Simulation summary

[SG4] BaO₇Sc₄ (space group Pmn2₁), same cell size and shape as BaGa₄O₇: onset of strong absorption (10 per μm) = 4.673 eV, reflectance at 589 nm = 13.41 %, refractive index at 589 nm = 2.155, extinction coefficient at 589 nm = 0.000, refractive index at 193 nm = 2.530, extinction coefficient at 193 nm = 1.359
[GGA-PBEsol] Cd₄S₃Se₂Zn (space group R3m): electron effective mass = 0.09 electron masses
[PET-OMat-S (machine-learned potential)] F₆HgSn (space group R3̄): volume = 17 Å³ per atom
[r²SCAN+rVV10] CrTiH5 (space group Immm): magnetic moment = 0.4 μB per atom
[SCAN+rVV10] AuO₂Rb₅Se (space group P4/mmm) (remark: doubtful): hole mass (harmonic mean over directions) = 2.106 m_e
[HSE06] Cs2HgSe2 (space group C2/m), +2.4% biaxial strain in the (001) plane, other dimensions held: calculated band gap = 2.5 eV; vs lab value: unstrained Cs2HgSe2 (Pbam): band gap = 2.9 eV (powder, diffuse reflectance)
[MACE-MPA-0 (machine-learned potential)] CdSe₄Sn₃ (space group R3̄m), ordered, space group R3m, 25% unlike pairs: formation energy = -0.4 eV per atom
[r²SCAN+SOC] Al₂Lu (space group P6/mmm): formation energy = -0.5 eV per atom
[LDA] HfTaS2Se2 (space group P-3m1): volume = 20 Å³ per atom
[GGA-PBEsol] CoGeSn₂Sr (space group I4mm) (remark: without LO-TO splitting): highest zone-center phonon = 285 cm⁻¹
[N12-SX] face-centered cubic Rh: calculated band gap = 0.0 eV; vs lab value: band gap = 0 eV (a metal, no gap)
[r²SCAN] InSc₂Se (space group R3̄m), uniaxially strained by +1.5% along [112̄0]: mean transverse strain = -0.471 %
[PET-OMat-S (machine-learned potential)] FeNiPt₁₀ (space group P2/m) (remark: not the ground state): volume = 15 Å³ per atom
[PET-OMat-S (machine-learned potential)] Cu3BS4 (space group I-42m): volume = 16 Å³ per atom
[HSE06] CuSc4MnSe8 (space group R3m): calculated band gap = 0.0 eV
[HSE06] FeGe₂Lu (space group Cmcm): formation energy = -0.1 eV per atom
[HSE06+D3] C₂H₈ClNOGe (space group P1̄), pressure: 3 GPa: calculated band gap = 5.4 eV
[GGA-PBEsol] Ag₁₀SSeTe₄ (space group C2), pressure: 1.5 GPa: density of states within about 0.4 eV of the Fermi level = 0.340 states/eV per atom
[MACE-MPA-0+D3(BJ) (machine-learned potential)] C18H12Br4 (space group P-1), at 8 GPa (remark: doubtful: it relaxed to a cell whose proportions differ from the given one's by over 8%; without LO-TO splitting): highest zone-center phonon = 3203 cm⁻¹
[GLLB-SC] Cl₁₀H₆Pb₄Si₄ (space group P1̄), pressure: 4.5 GPa: calculated smallest direct gap = 2.887 eV
[GGA-PBEsol] BrClGa₂O₆ (space group R3m): elastic Debye temperature = 219.7 K
[r²SCAN] Ag₂MgS₄Si (space group Pmn2₁), same cell size and shape as Ag₂CdSiS₄: hole mass (harmonic mean over directions) = 1.077 m_e
[HSE12] NbCu2 (space group Fd-3m): elastic constant C44 = 37.04 GPa, largest spin moment on one atom = 1.216 μB, Poisson's ratio (Hill average) = 0.358, longitudinal speed of sound in a polycrystal = 5.096 km/s, transverse speed of sound in a polycrystal = 2.396 km/s, elastic Debye temperature = 333.6 K
[GGA-PBEsol] PtRuGeSi (space group Pm): formation energy = -0.6 eV per atom